Simulation summary

Calculations on HoAu2 (#139) with SCAN yield a volume of 19.9 Å³ per atom. Experimentally, it has a volume of 20.15 Å³/atom (diffraction).

Calculations on β-uranyl oxide (#4) with HSE06+D3 (remark: it relaxed far from the starting structure) yield a volume of 14.2 Å³ per atom. When UO3 (Pm-3m) is measured, the volume is 18.06 Å³/atom (diffraction).

Calculations on rock-salt neodymium(III) nitride with rVV10 yield a volume of 17.6 Å³ per atom. In the lab, it shows a volume of 16.90 Å³/atom (diffraction).

Calculations on M'-type yttrium orthotantalate (using the r²SCAN-relaxed structure) with DD-RSH-CAM with spin-orbit coupling yield a calculated least direct gap of 7.36 eV. Measurements on YTaO4 (C2/c) find an optical gap of 5.0 eV (single crystal, absorption edge from Tauc plots of polarized transmittance).

Calculations on mercurous sulphate (#13) (structure relaxed with r2SCAN+rVV10) with RPA yield an energy of formation of -1.03 eV per atom. As measured, it has a formation enthalpy of -741.99 kJ/mol (298 K).

Calculations on LiNiPO4 (Pnma) with r2SCAN+D4 yield an energy of formation of -2.21 eV per atom.

Calculations on double perovskite barium nickel tungstate with rev-vdW-DF2 (remark: in its own antiferromagnetic order) yield a net moment of 0.00 μB per atom.

With HSE06, corrected for spin-orbit coupling, we obtain for CsTmCdTe3 (#63) (remark: 4f levels left out) a calculated band gap of 2.01 eV. As measured, CsTmCdTe3 (Cmcm) has a band gap of 2.01 eV (orthorhombic).

Calculations on dilithium tetrafluoroberyllate (#148) with DFT (PBE) yield an energy of formation of -3.12 eV per atom. Experiment gives it a formation enthalpy of -2272.7 kJ/mol (hexagonal, 298 K).

With DFT (PBEsol), we obtain for CsNbB2O6 (Pmn21) a lattice constant a of 7.577 Å, a lattice constant b of 3.974 Å and a lattice constant c of 9.754 Å. Experiment gives it a = 7.527, b = 3.988, c = 9.717 Å (diffraction, on the paper's own axes).

Calculations on La3Si2 (#127) with B3LYP yield a lattice constant a of 8.030 Å and a lattice constant c of 4.562 Å. Measurements on it find a = 7.87, c = 4.5 Å.

With r2SCAN0, we obtain for gamma titanium monoaluminide (remark: in its own antiferromagnetic order) a net moment of 0.00 μB per atom.